First-principles data

## WSSe [P3m1]
GFN1-xTB (tight binding) results
volume: 17.9 Å³/atom

## SiSn [P63mc], at 2 GPa
r2SCAN results
theoretical band gap: 0.68 eV

## Hf3Se5Te, sheet, +0.8% uniaxial strain along the shortest lattice vector
LDA results
electron affinity: 5.18 eV

## NbVHf2O8 [Pmm2]
PBEsol results
density: 8.448 g/cm³
mean distance to the nearest neighbour: 2.008 Å
lattice constant a: 3.483 Å
lattice constant b: 3.503 Å
lattice constant c: 10.13 Å
mean distance from the V site to its 4 nearest neighbours: 2.011 Å

## 39R-SiC, (0001) plane strained biaxially by +4.5%, remaining dimensions unchanged
PBEsol results
hole mass (harmonic mean over directions): 0.505 m_e
energy relative to the unstrained cell: 71.31 meV/atom
mean in-plane stress, positive in tension: 22.27 GPa
experimental value: unstrained SiC (phase not stated): hole mass 1 m_e

## Li2CdZnP2 [R3m], +1% biaxial strain in the (0001) plane
HSE06@PBE results
theoretical smallest direct gap: 1.761 eV

## Cu3CoN [R3m], on the lattice of Ni3CoN
PBE results
density of states within about 0.2 eV of the Fermi level: 0.710 states/eV per atom
spin polarisation near the Fermi level: -8.92 %
largest spin moment on one atom: 0.333 μB

## MnRh [Pm-3m], -2% biaxial strain in the (001) plane
MACE-MPA-0 (machine-learned potential) results
volume: 14.0 Å³/atom
experimental value: unstrained MnRh (Pm-3m): volume 14.10 Å³/atom (diffraction)

## BiTiSr2O6 [P4/mmm]
PBEsol results
density of states within about 0.2 eV of the Fermi level: 0.096 states/eV per atom

## AlSi2O6 [C222], -3% biaxial strain in the (001) plane, other dimensions held
PBE results
density of states within about 0.2 eV of the Fermi level: 0.677 states/eV per atom

## CuTa [P4/mmm]
PBE results
remark: without LO-TO splitting
highest zone-center phonon: 206 cm-1

## Pd [Fm-3m]
PBE results
density of states within about 0.2 eV of the Fermi level: 2.226 states/eV per atom
mean Fermi velocity: 2.759 10⁵ m/s
shear modulus (Hill average): 42.82 GPa
Young's modulus (Hill average): 118.4 GPa
elastic constant C11: 200.6 GPa
elastic constant C12: 152.8 GPa
experimental value: shear modulus 43 GPa (polycrystal, 298 K, coarse-grained, ultrasonic), Young's modulus 112 GPa, C11 227 GPa (fcc, 300 K), C12 176.1 GPa (0 K, low-temperature limit)

## ordered Sc0.875In0.125N [Cmmm]
PET-OMAD-S (machine-learned potential) results
shear modulus (Hill average): 142.9 GPa
Young's modulus (Hill average): 345.2 GPa

## NaCl-type SrSe, (001) plane strained biaxially by +3%, remaining dimensions unchanged
WC results
theoretical band gap: 2.13 eV
experimental value: unstrained SrSe (NaCl type, Fm-3m): band gap 3.81 eV (single crystal, 2 K, indirect, X conduction band to Gamma valence band)

## NiPt [Pm-3m]
EAM (force field) results
volume: 12.3 Å³/atom

## Au5Sr [P6/mmm], [0001] axis strained uniaxially by -1.5%
WC results
density of states within about 0.2 eV of the Fermi level: 0.385 states/eV per atom

## Nb2WMoO8 [Cmm2]
PBE results
density of states within about 0.4 eV of the Fermi level: 0.400 states/eV per atom

## SnNbPb2O6 [P4/mmm], pressurized to 12 GPa
PBE results
theoretical band gap: 0.00 eV

## hexagonal CdTe, +2% biaxial strain parallel to (0001)
PBE results
electron effective mass: 0.05 m_e
experimental value: unstrained CdTe (F-43m): electron mass 0.096 m_e

## NbTaPdTe6, sheet
LDA results
mean distance to the nearest neighbour: 2.677 Å
height between the outermost atoms: 4.264 Å
lattice constant a: 3.481 Å
lattice constant b: 19.50 Å
mean distance from the Te site to its 3 nearest neighbours: 2.752 Å

## Ni3Pd [Pmmn]
SCAN results
density of states within about 0.2 eV of the Fermi level: 0.676 states/eV per atom
spin polarisation near the Fermi level: -61.76 %
largest spin moment on one atom: 0.923 μB

## NbN [I4_1md]
HSE06 results
theoretical band gap: 0.81 eV
experimental value: NbN (δ, cubic, Fm-3m): band gap 0 eV (a metal, no gap)

## Pb2CGe [P3m1]
LDA results
remark: without LO-TO splitting
highest zone-center phonon: 461 cm-1

## ilmenite-type ZnSnO3 [R-3], +1% biaxial strain in the (0001) plane
PBE results
theoretical smallest direct gap: 1.507 eV
experimental value: unstrained ZnSnO3 (R-3): optical gap 3.7 eV (at an unstated temperature, by optical absorption)